r2SCAN meta-GGA predicts that MgNiFe4O8 (space group R3m) (-2.4% biaxial strain in (0001), no Poisson relaxation) (remark: not the ground state) has a net moment of 1.57 μB/atom. As measured, MgNiFe4O8 (alloy, Fd-3m) has a saturation moment per atom of 0.2132 μB (nanostructure, 5 K, SQUID saturation magnetization).
PBE+U gives LiTl$_{2}$NiF$_{6}$ (space group Fm$\bar{3}$m) a net moment of 0.00 μB/atom.
SCAN gives Eu$_{2}$AgCuSb$_{2}$ (space group P$\bar{6}$m2) a net moment of 2.34 μB/atom.
DFT (PBEsol) gives Co$_{3}$Ag (space group Pmmm) (-3% equibiaxial strain in (001)) a net moment of 1.23 μB/atom.
DFT (PBEsol) gives MnFe$_{6}$Co (space group P4/mmm) a net moment of 2.06 μB/atom.
DFT (PBE) predicts that γ-cobalt orthosilicate ([001] axis strained by +2%, remaining dimensions unchanged) has a net moment of 0.86 μB/atom.
DFT-LDA predicts that VC (vanadium carbide) (space group Fm$\bar{3}$m) (in the unit cell of TaC) has a net moment of 0.00 μB/atom.
DFT (PBE) gives Co$_{2}$RhNiP$_{2}$ (space group P$\bar{6}$2m) (uniaxially strained by +2% along [0001]) a net moment of 0.18 μB/atom.